First-principles data

Formula  Symmetry  System  Theory  Remark  Result  measured
TiIrO4  Cmmm  (100) facet, 12.8 Å thick  MACE-MPA-0 (machine-learned potential)  -  surface energy σ 1.04 J m-2  -
MoSi2-type Au2Al  I4/mmm  (001) surface, 17.5 Å film  PBE  -  WF 4.84 eV  -
ordered WS1.75Se0.25  Cm  neutral W_i defect, 24-atom supercell  LDA  doubtful: the cells may differ in a second way, such as a distortion that only some of them made, so their differences needn't come from the stated change  computed electronic gap between occupied and empty levels 0.000 eV  -
ordered Mg0.75Zn0.25O  Pm-3m  Cu_Zn defect, substituted fraction x = 1/4  mBJ  -  computed max. energy gap near EF 2.461 eV; computed electronic gap between occupied and empty levels 0.000 eV  -
ReWS4  Pm  -  PBE  -  average DOS within approximately ±0.2 eV of the Fermi level 0.440 states/eV per atom  -
CrB-type CaSi  Cmcm  (001) surface, 13.5 Å film  r2SCAN  -  average DOS within approximately ±0.2 eV of the Fermi level 0.187 states/eV per atom  -
CdZnSSe  P3m1  neutral V_Cd defect (site 1 of 3), 36-atom supercell  PBE  -  computed max. energy gap near EF 0.727 eV; computed electronic gap between occupied and empty levels 0.000 eV  Cd0.5Zn0.5S0.5Se0.5 (wurtzite, P63mc): band gap 2.45 eV (film, 300 K, optical transmission)
IrCo2Ni  -  (100) slab, approximately 10 Å in thickness, {100}-oriented with respect to the parent tetragonal axes  PBEsol  -  average DOS within approximately ±0.2 eV of the Fermi level 1.304 states/eV per atom; spin polarisation in the vicinity of the Fermi level -34.92 %; largest local spin magnetic moment μ_spin 2.001 μB  -